First-principles data

With DFT-r2SCAN, we obtain for LiMg2Cu3 [Cmmm] a net moment of 0.0 μB/atom.
Calculations on AlCl2F [Immm] with optB86b-vdW yield a density of 2.67 g/cm³.
With DFT-r2SCAN, we obtain for Sc2Ni3GaSi4 [Ibam] a volume of 14 Å³/atom.
With r2SCAN+rVV10, we obtain for LiPdRhI6 [Fdd2] a density of 5.66 g/cm³, an energy above competing phases of 76 meV/atom and a cohesive energy of 2.77 eV/atom.
Calculations on lithium aluminium oxide [I4_1/amd] with DFT-PBE yield an energy of formation of -2.7 eV/atom. In experiments on LiAlO2 (phase not stated), the formation enthalpy is -284.5 kcal/mol.
Calculations on Cs3OCl [R-3] with DFT-r2SCAN yield an energy of formation of -1.6 eV/atom.
Calculations on NaMnO2 [Cm] with r2SCAN+U yield a bulk modulus of 101 GPa.
Calculations on MnGeCl4 [Fdd2] with r2SCAN+U yield an energy of formation of -1.2 eV/atom.
With DFT-PBE, we obtain for Mo2Ni7Zn [C2/m] a density of 9.21 g/cm³, an energy above competing phases of 62 meV/atom, a cohesive energy of 4.77 eV/atom and a states at Fermi level of 0.76 per eV per atom.
With DFT-r2SCAN, we obtain for Li2SrCaBi2 [P-3m1] a calculated band gap of 0.7 eV.
With DFT-r2SCAN, we obtain for YIrH6 [R-3m] a calculated least direct gap of 3.18 eV.
With DFT-r2SCAN, we obtain for h-yttrium manganate [P6_3cm] a volume of 12 Å³/atom. Experiment gives it a volume of 12.41 Å³/atom (293 K, diffraction).
With DFT-r2SCAN, we obtain for Cs2LuRe(CN)6 [Fm-3m] a net moment of 0.0 μB/atom.
With r2SCAN+U+rVV10, we obtain for Cs2CuVCl6 [P-3m1] (remark: the magnetic order is undecided) a largest atomic moment of 1.82 μB and a magnetisation of 0.09 T.
Calculations on cadmium selenite [Pnma] with DFT-r2SCAN yield a density of 5.84 g/cm³, an energy above competing phases of -57 meV/atom and a cohesive energy of 3.54 eV/atom.
With DFT-r2SCAN, we obtain for Cs4CaCdO4 [P2_12_12] a volume of 24 Å³/atom.
Calculations on LuRh3Ge2 [P6/mmm] with DFT-r2SCAN yield a calculated band gap of 0.0 eV.
Calculations on Hf3Ni20Si6 [Fm-3m] with DFT-r2SCAN yield a calculated band gap of 0.0 eV.
Calculations on NiMnTc2O6 [R-3] with r2SCAN+rVV10 yield a largest atomic moment of 3.91 μB and a magnetisation of 0.33 T.
Calculations on ThPt2P2 [P4/nmm] with DFT-r2SCAN yield a net moment of 0.0 μB/atom.
Calculations on SrCa2N2 [P-3m1] with DFT-r2SCAN yield an energy of formation of -0.8 eV/atom.
Calculations on NaLiCoN [Pmmm] with DFT-r2SCAN yield an energy of formation of -0.2 eV/atom.
Calculations on YSc5Ni2 [Amm2] with DFT-PBE yield a volume of 22 Å³/atom.
With DFT-r2SCAN, we obtain for GdNiC2 [Amm2] a largest atomic moment of 6.99 μB, a magnetisation of 0.00 T, a size of the spin polarisation at Fermi level of 0.0 % and a lead of parallel spins over the best other order of -6 meV per magnetic atom.